## K$_{3}$O(NO$_{2}$) (space group I4cm), (100)-oriented surface
DFT (r2SCAN) results
surface energy: 0.3 J/m2

## Pd$_{3}$Sn$_{2}$Sb (space group Cmcm)
r2SCAN+rVV10 results
energy of formation: -0.5 eV/atom

## Bi$_{7}$Ta$_{3}$O$_{18}$ (space group P1), S in an interstitial position
the study of a defect (r2SCAN, against HSE06's band edges) results
defect's formation energy in mid-gap, under the growth that favours it: 2.23 eV
interstitial's formation energy in mid-gap, from its element: 1.45 eV

## wurtzite GaP (space group P6$_{3}$mc)
DFT (r2SCAN) results
volume: 20 Å³/atom
experimental value: GaP (F-43m): volume = 20.24 Å³/atom (diffraction)

## ordered In$_{0.875}$Al$_{0.125}$As (space group F$\bar{4}$3m), Pd in an interstitial position
the study of a defect (r2SCAN+rVV10, against HSE06's band edges) results
defect's formation energy in mid-gap, under the growth that favours it: 1.60 eV
interstitial's formation energy in mid-gap, from its element: 0.82 eV

## Zr3SiO8 (space group I-42m), interstitial Ar
DFT (r2SCAN) results
remark: with one O atom pushed out of its site
volume that one added Ar atom takes up: 15.5 Å³

## Ti7Co16Ge8Bi (space group Fm-3m)
DFT (r2SCAN) results
volume: 13 Å³/atom

## Mg$_{24}$CdZn$_{7}$Te$_{32}$ (space group P$\bar{4}$3m)
HSEsol results
volume: 32 Å³/atom

## Pr$_{2}$Ti$_{3}$O$_{8}$Cl$_{2}$ (space group Pbcn)
hybrid DFT (HSE06) results
remark: 4f levels left out
computed least direct gap: 4.71 eV
computed band gap with spin-orbit coupling: 4.70 eV

## ZrAuZn2 (space group Cmcm), (110) surface
DFT (r2SCAN) results
work function: 4.5 eV

## Cu$_{2}$GeO$_{3}$ (space group Cc), substitutional Sb impurity at the Ge site
r2SCAN, against HSE06's band edges results
defect's donor level, below the conduction-band bottom: 0.92 eV
defect's acceptor level, above the valence-band top: 0.63 eV
defect's deepest level, from the nearer band edge: 0.63 eV

## monoclinic Gd$_{2}$WO$_{6}$
DFT (r2SCAN) results
energy of formation: -3.2 eV/atom
experimental value: formation enthalpy = -2824 kJ/mol